Calculated properties

tellurium-I was studied in PBE+rVV10L, where its V/N equals 33 Å3/atom. Experimentally, it has a volume of 33.94 Å³/atom (diffraction).
LMP (space group I-4) was studied in HSE06 hybrid DFT, where its max. atomic spin moment ms equals 4.565 Bohr magnetons. In the lab, LiMnPO4 (olivine, Pnma) shows an ordered moment of 5.2 μB (for Mn, neutron diffraction).
Within LDA+U, HfVO₄ (space group P-4m2) is found to have a max. atomic spin moment ms of 1.052 Bohr magnetons.
24R-silicon carbide (+0.5% biaxial strain in the (0001) plane) was studied in Tersoff (force field), where its V/N equals 10 Å3/atom. Experiment gives unstrained SiC (24-layer polytype, R3m) a volume of 10.37 Å³/atom (diffraction).
Within SevenNet-0 (machine-learned potential), YAl₄N₅ (space group R-3m) is found to have a V/N of 10 Å3/atom.
Within DFT (PBE), Ge3Sn (space group P63mc) is found to have a V/N of 27 Å3/atom.
RuCoAl₂ (space group Fm-3m) was studied in DFT (PBE), where its ΔHf equals -0.6 eV per atom.
Within r²SCAN+rVV10, MgPbS₂ (space group P-6m2) (remark: doubtful) is found to have a density of states within about 0.2 eV of the Fermi energy of 0.112 states/eV per atom.